[r2SCAN+rVV10] monoclinic BaCuTeF in P2₁/m, spin polarization neglected: mean atomic volume = 22.6 Å3/atom
[r²SCAN] triclinic Ag₁₆Hg₇RhGe₈O₃₂ in P1: mean atomic volume = 14.7 Å3/atom
[r2SCAN+rVV10] monoclinic barium scandium antimonide Ba₃ScSb₃ in P2₁/c: mean atomic volume = 40.6 Å3/atom
[r²SCAN] trigonal InSiTe₃ in P3̄1m: mean atomic volume = 32.9 Å3/atom
[r²SCAN] rhombohedral Mo-Pd compound MoPd₃ in R3̄m: mean atomic volume = 15.0 Å3/atom
[r²SCAN] hexagonal Ho-Ni-Hg compound HoNiHg in P6̄2m: mean atomic volume = 19.2 Å3/atom
[r2SCAN+rVV10] tetragonal indium telluride InTe in I4/mmm: mean atomic volume = 29.6 Å3/atom [measured: InTe (Fm-3m): volume = 29.22 Å³/atom (diffraction)]
[HSE06] trigonal ordered Mg₀.₂Zn₀.₈O in P3m1: mean atomic volume = 11.9 Å3/atom
[r²SCAN] Hf20Ag3PbSn12 in P-31m: mean atomic volume = 21.1 Å3/atom
[r2SCANh] triclinic bismuth scandium indium oxide Bi₁₇ScIn₆O₃₆ in P1: mean atomic volume = 16.2 Å3/atom
[r²SCAN] monoclinic Sc₄Te₂Se₃ in C2/m: mean atomic volume = 24.2 Å3/atom
[r²SCAN] SmYFe6 in R3m: mean atomic volume = 15.9 Å3/atom
[r²SCAN] tetragonal copper zinc gallium telluride CuZn₂GaTe₄ in I4̄2m: mean atomic volume = 27.9 Å3/atom
[r2SCAN+rVV10] imiterite (Ag₂HgS₂) in P2₁/c: mean atomic volume = 20.2 Å3/atom [measured: volume = 20.34 Å³/atom (diffraction)]
[r²SCAN] orthorhombic Sc-Cu-Sn compound Sc₁₂Cu₅Sn in Immm: mean atomic volume = 20.6 Å3/atom
[r²SCAN] spinel MgRh2O4 in Fd-3m: mean atomic volume = 11.1 Å3/atom [measured: volume = 11.08 Å³/atom (diffraction)]
[r²SCAN] rhombohedral gadolinium scandium oxide GdScO₂ in R3̄m: mean atomic volume = 17.4 Å3/atom
[HSE06] rhombohedral HfNF in R3̄m: mean atomic volume = 11.6 Å3/atom
[r2SCANh] tetragonal strontium lutetium gold oxide Sr₂₀LuAu₇O₃₂ in I4̄2m: mean atomic volume = 15.1 Å3/atom
[GGA-PBEsol] triclinic Y₁₅Ag₁₆SbSe₃₂ in P1: mean atomic volume = 23.7 Å3/atom
[r2SCAN+U] triclinic copper nickel oxide CuNi₉O₁₀ in P1̄: mean atomic volume = 9.2 Å3/atom
[r²SCAN] cubic Pa-Ni-Pt compound PaNi₄Pt in F4̄3m: mean atomic volume = 13.6 Å3/atom
[r²SCAN] tetragonal platinum thallium phosphide Pt₅TlP in P4/mmm: mean atomic volume = 16.1 Å3/atom
[r2SCAN+rVV10] orthorhombic potassium lithium tin telluride K₂Li₂SnTe₄ in Ibam: mean atomic volume = 33.1 Å3/atom
[r²SCAN] monoclinic Pb₃CuGe₅O₁₄ in C2/c: mean atomic volume = 13.8 Å3/atom
[GGA-PBEsol] rhombohedral zirconium niobium carbide Zr₃NbC₄ in R3̄m: mean atomic volume = 12.2 Å3/atom
[r2SCAN+rVV10] Ag2Al2TeS3 in C2: mean atomic volume = 23.0 Å3/atom
[r2SCANh] NaCuTiS3 in Pnma: mean atomic volume = 18.3 Å3/atom
[r²SCAN] trigonal thulium zinc aluminum germanide TmZnAlGe₂ in P3m1: mean atomic volume = 19.9 Å3/atom
[GGA-PBEsol] tetragonal La-Pd-In compound LaPdIn₅ in P4/mmm: mean atomic volume = 23.9 Å3/atom
[r²SCAN] tetragonal MgGa₂GeN₄ in I4̄2m: mean atomic volume = 11.5 Å3/atom
[r²SCAN] orthorhombic mercury tin sulfide HgSnS₃ in C222₁: mean atomic volume = 27.3 Å3/atom